Computed values

r2SCAN+rVV10 gives GeS2 in R-3m a formation energy per atom of -0.28 eV per atom. In the lab, GeS2 (P21/c) shows a formation enthalpy of -125 kJ/mol (at 298 K, by fluorine bomb calorimetry). r2SCANh predicts that MoNb₂O₈ in P1, No. 1 has a formation energy per atom of -2.58 eV per atom. HSE06 hybrid DFT gives RbInBr4 in Pnna a formation energy per atom of -1.34 eV per atom. r2SCAN meta-GGA predicts that Cd2Sn2Sb3P in C2 has a formation energy per atom of -0.09 eV per atom. HSEsol gives TiSn2O4 in P42/mbc a formation energy per atom of -2.13 eV per atom. r2SCAN+D4 gives rhombohedral antimony telluride a formation energy per atom of -0.13 eV per atom. Experiment gives Sb2Te3 (R-3m) a formation enthalpy of -56.5 kJ/mol, or -0.117 eV/atom (rhombohedral, 298 K). HSE06 hybrid DFT gives Sr3CaO4 in Pm-3m a formation energy per atom of -2.79 eV per atom. HSE06 hybrid DFT gives La₂SrO₄ in Cmce, No. 64 a formation energy per atom of -3.11 eV per atom. r2SCAN meta-GGA predicts that O'3-sodium manganese dioxide has a formation energy per atom of -2.07 eV per atom. r2SCANh gives Zn3V2O8 in Cmce a formation energy per atom of -2.17 eV per atom. r2SCAN+rVV10 gives Zr₄GeTe₅ in R-3m, No. 166 a formation energy per atom of -0.95 eV per atom. r2SCAN+rVV10 gives Al₂BaSb₂O₇ in R32, No. 155 a formation energy per atom of -2.58 eV per atom.